DFT results

Formula; Symmetry; Functional; Average volume per atom [Å³/atom]; experimental value
CeSn3; Pm-3m; RPBE; 27; volume 26.14 Å³/atom (diffraction)
Rb4GeP4Se12; Pca21; vdW-DF3-opt2; 29; volume 30.18 Å³/atom (293 K, diffraction)
MgTe2O5; Pbcn; BLYP; 16; volume 14.44 Å³/atom (295 K, diffraction)
AuI; P42/ncm; PET-OMat (a learned potential that was trained on PBE), at its own relaxed structure and not DFT's; 39; volume 32.48 Å³/atom (diffraction)